Calculated properties

Task: estimate the DFT-PBEsol result for Heusler LuCu2In.
Answer: unit cell dimension a 6.4478 angstrom
When LuCu2In (Fm-3m) is measured, a = 6.509 Å (diffraction).

Task: estimate the r²SCAN+rVV10 result for polar orthorhombic (Pca21) Hf0.5Zr0.5O2 with Ce on 6.25% of the cation sites ((001) film, -2% biaxial strain, one Hf15Zr15Ce2O64 SQS) (remark: not checked against measurements).
Answer: a-axis length 5.165 angstrom, b-axis lattice parameter 4.965 angstrom and cell parameter c 5.163 angstrom

Task: estimate the DFT-r2SCAN result for Sc-substituted wurtzite GaN (8.33% cation-site substitution) ((0001) film, +1% biaxial strain, one Ga44Sc4N48 SQS) (remark: not checked against measurements).
Answer: a-axis length 3.245 angstrom and cell parameter c 5.168 angstrom

Q: What does DFT-HSE06 give for polar orthorhombic ZrO2 (space group Pca2_1) with 12.5% of the cations replaced by Nb and 6.25% of the anions replaced by N (zero stress, one Zr28Nb4O60N4 special quasirandom structure (SQS)) (remark: not checked against measurements)?
A: The a-axis length is 5.258 angstrom, the b-axis lattice parameter is 5.033 angstrom and the cell parameter c is 5.071 angstrom.

Q: What does r²SCAN+rVV10 give for B-substituted wurtzite GaN (4.17% cation-site substitution) ((0001) film, +2% biaxial strain, one Ga46B2N48 SQS) (remark: not checked against measurements)?
A: The a-axis length is 3.214 angstrom and the cell parameter c is 5.085 angstrom.

Task: estimate the DFT (LDA) result for a coherent rutile TiO2/SiO2 multilayer with periodic (100) stacking (1 and 1 cation planes in turn, stress-free, space group Cmmm, the ideal rutile cell's axes) (remark: not checked against measurements).
Answer: unit-cell dimension a 4.396 angstrom, unit cell parameter b 4.396 angstrom, unit-cell edge length c 2.767 angstrom, V/f.u. 26.73 Å3 and largest absolute difference between a cell angle and 90° 0.5 deg

Q: What does DFT-PBEsol give for vacancy-compensated Mg-doped Pca2₁ ZrO2, Mg on 6.25% of cation sites and vacancies on 3.12% of O sites ((001) film, 0% biaxial strain, one Zr30Mg2O62 SQS) (remark: not checked against measurements)?
A: The a-axis length is 5.228 angstrom, the b-axis lattice parameter is 5.056 angstrom and the cell parameter c is 5.084 angstrom.

Q: What does DFT-r2SCAN give for polar orthorhombic (Pca21) ZrO2 with Ti on 12.5% of the cation sites ((001) film, -2% biaxial strain, one Zr28Ti4O64 SQS) (remark: not checked against measurements)?
A: The a-axis length is 5.189 angstrom, the b-axis lattice parameter is 4.929 angstrom and the cell parameter c is 5.121 angstrom.

Q: What does DFT-PBEsol give for LuRu [Pm-3m, cubic]?
A: The unit cell dimension a is 3.2857 angstrom.
In experiments on it, a = 3.329 Å (diffraction).

Q: What does DFT-PBEsol give for GaN:La (16.7 cat%), layered hexagonal structure with the layers fixed flat (pinned to the wurtzite polymorph's (0001) surface mesh, biaxial in-plane strain of -2%, cation disorder from a single Ga40La8N48 SQS) (remark: not checked against measurements)?
A: The a-axis length is 3.250 angstrom and the cell parameter c is 5.887 angstrom.

Q: What does DFT-PBEsol give for C14 Laves phase LuOs2?
A: The unit cell dimension a is 5.2248 angstrom and the cell parameter along the c axis is 8.6367 angstrom.
Measurements on LuOs2 (P63/mmc) find a = 5.254, c = 8.661 Å (C14).

Task: estimate the DFT (LDA) result for polar orthorhombic (Pca21) Hf0.5Zr0.5O2 with Sc on 6.25% of the cation sites and W on 3.12% of the cation sites (stress-free, one quasi-random Zr15Hf14Sc2WO64 cell) (remark: not checked against measurements).
Answer: a-axis length 5.192 angstrom, b-axis lattice parameter 4.986 angstrom and cell parameter c 5.008 angstrom

Task: estimate the DFT-PBEsol result for W [Im-3m, cubic] (at a constant hydrostatic pressure of 8 GPa).
Answer: unit cell dimension a 3.129 angstrom
Measurements on W (bcc, Im-3m) at ambient pressure find a = 3.15 Å (298 K).

Q: What does DFT-PBEsol give for AlN:Sc (33.3 cat%), layered hexagonal structure with the layers fixed flat (pinned to the wurtzite polymorph's (0001) surface mesh, biaxial in-plane strain of -1%, cation disorder from a single Al32Sc16N48 SQS) (remark: not checked against measurements)?
A: The a-axis length is 3.236 angstrom and the cell parameter c is 4.503 angstrom.

Task: estimate the DFT-r2SCAN result for NaCl-type ZnO with Be substituting 4.17% of the cations (zero stress, one Zn46Be2O48 special quasirandom structure (SQS)) (remark: not checked against measurements).
Answer: a-axis length 4.263 angstrom

Task: estimate the r²SCAN+rVV10 result for Y-substituted wurtzite Al0.67Sc0.33N (8.33% cation-site substitution) ((0001) film, 0% biaxial strain, one Al28Sc16Y4N48 SQS) (remark: not checked against measurements).
Answer: a-axis length 3.327 angstrom and cell parameter c 5.022 angstrom

Task: estimate the DFT-PBEsol result for Heusler LiAg2In [Fm-3m, cubic].
Answer: unit cell dimension a 6.5059 angstrom
In the lab, it shows a = 6.57 Å (290 K, X-ray powder diffraction).

Q: What does DFT-PBEsol give for vacancy-compensated Ba-doped Pca2₁ ZrO2, Ba on 3.12% of cation sites and vacancies on 1.56% of O sites ((001) film, +2% biaxial strain, one Zr31BaO63 SQS) (remark: not checked against measurements)?
A: The a-axis length is 5.382 angstrom, the b-axis lattice parameter is 5.154 angstrom and the cell parameter c is 5.038 angstrom.

Task: estimate the DFT-r2SCAN result for IrCuB [Fdd2, orthorhombic] (c < a < b setting).
Answer: unit cell dimension a 8.679 angstrom, unit-cell parameter b 9.939 angstrom and cell parameter along the c axis 6.505 angstrom
In experiments on IrCuB (Fdd2), a = 8.728, b = 9.963, c = 6.483 Å (diffraction, on the paper's own axes).

Q: What does DFT-HSE06 give for wurtzite Al0.75Sc0.25N with Ca on 4.17% of the cation sites and Si on 4.17% of the cation sites (stress-free, one quasi-random Al32Sc12Si2Ca2N48 cell) (remark: not checked against measurements)?
A: The a-axis length is 3.241 angstrom and the cell parameter c is 5.018 angstrom.

Task: estimate the DFT (LDA) result for vacancy-compensated La-doped Pca2₁ ZrO2, La on 6.25% of cation sites and vacancies on 1.56% of O sites (zero stress, one Zr30La2O63 special quasirandom structure (SQS)) (remark: not checked against measurements).
Answer: a-axis length 5.239 angstrom, b-axis lattice parameter 5.041 angstrom and cell parameter c 5.076 angstrom

Task: estimate the r²SCAN+rVV10 result for layered hexagonal (held flat) AlN with Mg on 4.17% of the cation sites and O on 4.17% of the anion sites (stress-free, one quasi-random Al46Mg2N46O2 cell) (remark: not checked against measurements).
Answer: a-axis length 3.296 angstrom and cell parameter c 4.146 angstrom

Task: estimate the DFT-PBEsol result for HfO2:(Y,Nb) in the polar Pca2₁ phase, on 6.25% and 6.25% of cation sites respectively (zero stress, one Hf28Y2Nb2O64 special quasirandom structure (SQS)) (remark: not checked against measurements).
Answer: a-axis length 5.236 angstrom, b-axis lattice parameter 5.029 angstrom and cell parameter c 5.053 angstrom

Task: estimate the DFT (LDA) result for ZnO:Be (41.7 cat%), layered hexagonal structure with the layers fixed flat (zero stress, one Zn28Be20O48 special quasirandom structure (SQS)) (remark: not checked against measurements).
Answer: a-axis length 3.052 angstrom and cell parameter c 4.706 angstrom